DFT results

formula	space group	system	experiment	functional	remark	result
hexagonal Li₃Bi	P6₃/mmc, no. 194	-	Li3Bi (Fm-3m): formation enthalpy = -232.3 kJ/mol	DFT (PBEsol)	-	formation energy -0.48 eV atom⁻¹
monoclinic In₂Al₃NP₄	Cm, no. 8	+2% biaxial strain parallel to (010), zero out-of-plane strain	-	DFT (PBEsol)	-	mean distance to the closest neighbouring atom 2.289 angstrom; shortest N–neighbor distance in the first coordination shell 2.082 angstrom; distance from nitrogen to the furthest atom in its first coordination sphere 2.242 angstrom
monoclinic Sc₃AlN₄	C2/m, no. 12	+6.75% [100]/[010] shear strain	-	r2SCANh	-	computed bandgap energy 1.31 eV
orthorhombic Ta₂TiSi₆	C222, no. 21	-	-	DFT (PBEsol)	-	lattice parameter along the a axis 4.728 angstrom; unit cell dimension b 8.219 angstrom; unit cell dimension c 6.553 angstrom; crystallographic density Dx 7.541 g/cm^3; mean distance to the closest neighbouring atom 2.554 angstrom; shortest Ta–neighbor distance in the first coordination shell 2.603 angstrom
cubic Mn₂CoNi	Fm3̄m, no. 225	under 6 GPa pressure	-	DFT (PBEsol)	-	density of states within about 0.2 eV of the Fermi energy 0.907 states/eV per atom; mean Fermi velocity ⟨vF⟩ 2.100 10⁵ m/s; degree of spin polarisation around EF 23.34 %; max. atomic spin moment ms 3.080 Bohr magnetons
orthorhombic LiBiSeTe	Pmn2₁, no. 31	ε_[001] = +3%, uniaxial	-	DFT (PBEsol)	-	distance from bismuth to the furthest atom in its first coordination sphere 3.581 angstrom; mean lateral strain ε_lat -0.443 %
Cu2CrNb2O8	C2/c	-	-	r2SCAN meta-GGA	-	net magnetic moment μ 0.31 μ_B/atom
D022 TiAl₃	I4/mmm, no. 139	under 6 GPa pressure	-	DFT (PBEsol)	-	average volume per atom 14.8 Å³/atom
hexagonal WMoS₄	P6̄m2, no. 187	under biaxial strain of -3% in the (0001) plane	-	GFN1-xTB (tight binding)	doubtful: it relaxed to a cell whose proportions differ from the given one's by over 8%	average volume per atom 16.4 Å³/atom
tetragonal SrMgS₂	P4/mmm, no. 123	-	-	r2SCAN meta-GGA	-	formation energy -1.86 eV atom⁻¹
Mn2NiZnAl4	Pmmm	-1.5% biaxial strain in the (001) plane	-	SevenNet-0 (machine-learned potential)	-	average volume per atom 13.4 Å³/atom
orthorhombic MnCoPdNi	Pmm2, no. 25	under biaxial strain of -2% in the (001) plane	-	DFT-LDA	doubtful	strain energy 10.56 meV atom⁻¹; direction-averaged in-plane stress σip (positive for tension) -7.140 GPa
tetragonal W₂Si₃C₅	I4̄m2, no. 119	-	-	DFT-LDA	doubtful: the average over energy may be far from the value at the Fermi level itself, and can even change the other way	density of states within about 0.2 eV of the Fermi energy 0.331 states/eV per atom
orthorhombic ZrOHCl	Pmm2, no. 25	-	-	DFT (PBE)	-	computed bandgap energy 0.00 eV
monoclinic LaScBr₄Cl₂	Pm, no. 6	ε_[001] = -0.75%, uniaxial	-	DFT (PBEsol)	doubtful	harmonic mean of the directional hole effective masses 1.576 m_0
cubic K₂SnWO₆	Fm3̄m, no. 225	-	-	PET-OMat-S (machine-learned potential)	-	K0 154 GPa
monoclinic CdZn₃O₄	Cm, no. 8	ε_[100] = +1%, uniaxial	-	PBE+D3(BJ)	-	effective mass of electrons 0.10 m_0
orthorhombic Zn₃SO₂	Cmc2₁, no. 36	under biaxial strain of +0.5% in the (001) plane	-	DFT (PBE)	-	computed minimum direct band gap 1.230 eV
α-Sn	Fd-3m	-	-	r2SCAN meta-GGA	-	density of states within about 0.2 eV of the Fermi energy 0.025 states/eV per atom
monoclinic GeSn₃O₈	P2/m, no. 10	-	-	HSE06 hybrid DFT	-	computed bandgap energy 2.82 eV
TlGaSeTe	Fmmm	+1.6% uniaxial strain along [100], other dimensions held	-	HSE06@PBE	doubtful: the k-points may have missed a band edge, or a crossing of bands	computed bandgap energy 0.70 eV
tetragonal GaSn	I4̄m2, no. 119	-	-	r2SCAN meta-GGA	-	density of states within about 0.2 eV of the Fermi energy 0.466 states/eV per atom; mean Fermi velocity ⟨vF⟩ 11.76 10⁵ m/s
tetragonal KInSe₂	I4̄2d, no. 122	-	KInSe2 (C2/c): optical gap = 2.71 eV (at an unstated temperature, from a Tauc plot of absorption, on a film)	DFT (PBE)	-	computed bandgap energy 1.40 eV
rhombohedral Bi₂FeNiO₆	R3, no. 146	ε_[0001] = +0.75%, uniaxial	-	SevenNet-l3i5 (machine-learned potential)	-	average volume per atom 12.8 Å³/atom